Ir₄AlIn₂Sn₃ in P2/m
functional: PET-OMat-S (machine-learned potential)
polycrystalline shear wave velocity: 2.048 km/s
Debye temperature (elastic): 254.9 K

Al₃B₂P₄As in Cm, In_Al center (next to 1 As and 3 P), 1 in 21
functional: HSE06 hybrid DFT
remark: doubtful: the cell isn't fully relaxed
energy of substitution: 1.15 eV

Fe₃CoPd₄Mn₄Ni₄ in P2/m
functional: GGA-PBEsol
remark: doubtful: the cells may be in different spin or electronic states, so their differences needn't come from the stated change
energy of mixing ΔE_mix (reference states: CoPdMnNi and FePdMnNi, both in space group R3̄m): -44.33 meV per atom

MgZn₅S₅Se in Pm, Au_Zn center (site 3 of 5), 1 in 20
functional: GGA-PBEsol
remark: doubtful: the moment doesn't fit the electron count, so bands are partly filled on this k-mesh
calculated largest spacing between adjacent energy levels near the Fermi level: 1.580 eV
calculated energy gap between occupied and unoccupied states: 0.000 eV

ScAlO₃ perovskite, La_Sc center, 1 in 8
functional: r2SCAN+rVV10
energy of substitution: 1.37 eV

Hf₃NbC₂Si₂ in P3m1, (112̄0) slab, 8.0 Å film
functional: HSE06 hybrid DFT
calculated Eg: 0.00 eV

Sr₃PbBa₂B₂N₆ in I4mm
functional: vdW-DF3-opt1
volume per atom: 18.6 Å³ per atom

Hf₄AlC₂Se in P6̄m2
functional: r2SCAN meta-GGA
calculated Eg: 0.00 eV

SrPtAl₆ in P4/mmm
functional: r2SCAN meta-GGA
lattice parameter a: 4.328 Å
unit cell dimension c: 8.507 Å
calculated density: 4.634 g/cm³
avg. NN distance rNN: 2.668 Å
average nearest-neighbor distance around Sr (CN = 16): 3.457 Å

La₃AgO₆ in P2/m, (110) slab, 12.7 Å film
functional: HSEsol
calculated minimum direct energy gap: 2.462 eV

CaBi₂ZrO₆ in R3, neutral Zr_Bi center (site 2 of 2), 30-atom cell
functional: GGA-PBEsol
remark: doubtful: differences from other cells or methods may come from unequal k-meshes, smearings or other settings
highest spin magnetic moment among all atomic sites: 0.187 μ_B

MgCoCuO₄ in Imma, neutral Vac_O center (3-fold site), 28-atom cell, from the pure elements
functional: r2SCAN meta-GGA
remark: doubtful
defect formation enthalpy ΔHf: 3.60 eV

Ca₂CrNbO₆ in P2₁/c
functional: r2SCAN+rVV10
remark: not the ground state
net spin moment: 0.30 μB/atom

VSiSb in P4/nmm
functional: GGA-PBEsol
calculated Eg: 0.00 eV

PbS₂, (010) film, about 10 Å thick, with Mn for the outermost Pb
functional: HSE06 hybrid DFT
highest spin magnetic moment among all atomic sites: 4.510 μ_B

Heusler ScPd2Al in Fm-3m, (110) surface, 6.7 Å film
functional: r2SCAN+SOC
electronic density of states near the Fermi level (within about 0.2 eV): 0.633 states/eV per atom

TaMoSe₄ in Pmma
functional: rVV10
electronic density of states near the Fermi level (within about 0.4 eV): 0.585 states/eV per atom

Sr2CoZnO2Se2 in Cm, S substituting for O (next to 1 Zn), 1 in 8
functional: r2SCAN+rVV10
net magnetic moment of the simulation cell (spin only): 0.000 μ_B
highest spin magnetic moment among all atomic sites: 2.280 μ_B

TiNbRu₃Al in Amm2
functional: PET-MAD-S 1.6 (machine-learned potential)
volume per atom: 14.7 Å³ per atom

Pt₃NiSe₈ in R3̄m, Au_Pt center, 1 in 12
functional: r2SCAN+rVV10
electronic density of states near the Fermi level (within about 0.4 eV): 0.271 states/eV per atom

HfAu2Al in Fm-3m, Pt substituting for Au, 1 in 16
functional: DFT-LDA
remark: doubtful
electronic density of states near the Fermi level (within about 0.4 eV): 0.285 states/eV per atom

Nb6C3N in R3, B substituting for C (site 1 of 3), 1 in 12
functional: MS-B86bl
electronic density of states near the Fermi level (within about 0.4 eV): 0.436 states/eV per atom

NiCu in C2/m, (001) slab, 12.7 Å film
functional: GGA-PBEsol
net spin moment: 0.06 μB/atom

Ag₂TeS₃ in Cc
functional: GGA-PBEsol
volume per atom: 21.8 Å³ per atom
experiment: volume = 22.90 Å³/atom (diffraction)

L12 FePd₃
functional: WC
electronic density of states near the Fermi level (within about 0.4 eV): 0.954 states/eV per atom
spin polarisation of the electronic states near the Fermi level: -50.61 %
highest spin magnetic moment among all atomic sites: 3.237 μ_B
experiment: ordered moment = 2.73 μB (Cu3Au type, for Fe, 300 K, neutron diffraction and magnetization)

D024 TiPt₃ in P6₃/mmc, La_Ti center (site 2 of 2), 1 in 8
functional: r2SCAN meta-GGA
electronic density of states near the Fermi level (within about 0.4 eV): 0.444 states/eV per atom

Sc₄AsSb₃ in Cmmm, Se_Sb center (site 2 of 2), 1 in 12
functional: GGA-PBEsol
energy of substitution: -1.69 eV

ZrPdAg in I4mm
functional: HSE06 hybrid DFT
electronic density of states near the Fermi level (within about 0.2 eV): 0.334 states/eV per atom
Fermi velocity averaged over the Fermi surface: 5.982 10⁵ m/s

CaPt₂In in P6₃/mmc
functional: GGA-PBEsol
volume per atom: 19.9 Å³ per atom

2Ha-TaSe₂, Zr_Ta center, 12.5% Zr
functional: rev-vdW-DF2
remark: doubtful: the cells may differ in a second way, such as a distortion that only some of them made, so their differences needn't come from the stated change
electronic density of states near the Fermi level (within about 0.4 eV): 0.613 states/eV per atom

Cs₄Cu₂SbBi in Amm2, Mg_Cu center, 1 in 8
functional: HSE06 hybrid DFT
remark: doubtful: the cells may be in different spin or electronic states, so their differences needn't come from the stated change
calculated largest spacing between adjacent energy levels near the Fermi level: 1.235 eV
calculated energy gap between occupied and unoccupied states: 0.000 eV

Pd3Te4 in I41/amd, Cu substituting for Pd (4-fold site), 1 in 12
functional: TM
electronic density of states near the Fermi level (within about 0.4 eV): 0.568 states/eV per atom